| Formula | Symmetry | System | Method | Volume per atom [Å³ per atom] | experimental value |
|---|---|---|---|---|---|
| TaAl8 | I4/mmm | - | DFT (r2SCAN) | 16 | - |
| W3ZrS7Te | P3m1 | at 4 GPa | rev-vdW-DF2 | 18 | - |
| HgZnSSe | R3m | -1.5% biaxial strain in the (0001) plane | DFT (LDA) | 23 | - |
| Pt2Ni2AgRu3 | I4mm | - | DFT (PBEsol) | 13 | - |
| Ba2Ag2Zn4GaPb | C2 | -1.6% uniaxial strain along [010] | DFT (PBEsol) | 23 | - |
| TaPt4SSe9 | P3m1 | - | rev-vdW-DF2 | 21 | - |
| Mg3In2Sn3 | Immm | - | DFT (r2SCAN) | 24 | - |
| C16H12O2 | P21/c | - | rVV10 | 10 | volume = 9.80 Å³/atom (293 K, diffraction) |